DFT results

[PBEsol] Bi3Sb2Te5 [R-3m], P = 4.5 GPa: unit cell dimension a = 4.718 Å, lattice constant c = 44.47 Å, ρ = 8.764 g/cc, mean nearest-neighbour distance = 3.094 Å, shortest Sb–X distance (X in the first shell) = 3.064 Å, maximum distance from Sb to its first-shell neighbors = 3.085 Å
[PBEsol] TiNb3 [P2/m]: average Ti-site bond length (14 nearest neighbors) = 2.996 Å
[PBE] Zn6SSe4Te [P3m1]: C13 = 30.51 GPa, C33 = 109.7 GPa, C44 = 22.01 GPa, Voigt-Reuss-Hill Poisson ratio ν_VRH = 0.294, longitudinal sound speed in the polycrystalline material = 4.234 km s⁻¹, transverse acoustic velocity vT in polycrystalline form = 2.287 km s⁻¹
[HSE06] Sn5Si3 [P-43m]: calculated Eg (direct) = 0.341 eV
[PET-OMAD-S (machine-learned potential)] hcp Ag [P6_3/mmc], -2.4% equibiaxial strain in (0001) (remark: without LO-TO splitting): highest optical phonon frequency at Γ = 173 1/cm
[SevenNet-0 (machine-learned potential)] GeTi2O6 [C222] (remark: without LO-TO splitting): highest optical phonon frequency at Γ = 971 1/cm
[GFN1-xTB (tight binding)] Nb2WMoSe8 [Pmm2], +0.5% equibiaxial strain in (010): DOS within ~0.4 eV of EF = 0.608 states/eV per atom, strain energy = 0.448 meV atom⁻¹, mean in-plane normal stress in the tension-positive convention = 0.605 GPa
[HSEsol] SnO2 [C222_1]: calculated VBM–CBM gap = 3.7 eV [expt.: SnO2 (tetragonal, P42/mnm): band gap 3.6 eV]
[PBE+D3(BJ)] TiSSe [C2/m], with the lattice vectors of HfSSe: isotropic shear modulus μ (Hill approximation) = 16.26 GPa, Young's modulus E in the Hill approximation = 33.87 GPa
[PBEsol] CrTaO4 [I4_1md], without spin polarization: atomic volume = 10 Å³/atom
[PET-MAD-S 1.6 (machine-learned potential)] Ga2O3 [R-3c], with the lattice vectors of Al2O3: C44 = 131.2 GPa
[MACE-MPA-0 (machine-learned potential)] GaIn2N2As [P3m1]: E_f = 0.0 eV atom⁻¹
[r2SCAN] matlockite-type SrFCl [P4/nmm]: atomic volume = 20 Å³/atom [expt.: volume 19.74 Å³/atom (diffraction)]
[PBE+U] MgMnTe2 [P-4m2]: atomic volume = 34 Å³/atom
[MACE-MPA-0 (machine-learned potential)] ScPb2BiO6 [Fm-3m]: atomic volume = 15 Å³/atom
[r2SCAN] LaLuO3 [P-3m1] (remark: doubtful: it includes the strain energy of another functional's geometry): E_f = -3.8 eV atom⁻¹
[PBE] Pt2Ge [Pnma]: E_f = -0.3 eV atom⁻¹
[r2SCAN] Lu2Sc2InGa2N7 [Imm2]: calculated Eg (direct) = 1.494 eV
[r2SCAN] Sn4SSe3 [P4/mmm]: atomic volume = 26 Å³/atom
[PBE+U] CdTiO3 [R3c], with the lattice vectors of ZnTiO3: calculated VBM–CBM gap = 2.6 eV [expt.: unstrained CdTiO3 (phase not stated): band gap 2.8 eV]
[PBEsol] MgNiO2 [R-3m]: magnetic moment per atom = 0.5 Bohr magnetons per atom
[WC] LiRhZn2 [Fm-3m]: atomic volume = 13 Å³/atom
[GW (G₀W₀@PBEsol)] B1 LiCl, +4.5% (110) biaxial strain, out-of-plane dimension fixed: calculated VBM–CBM gap = 8.4 eV [expt.: unstrained LiCl (Fm-3m): band gap 9.4 eV]
[PBE] GeSi3C3Sn [Cm]: atomic volume = 14 Å³/atom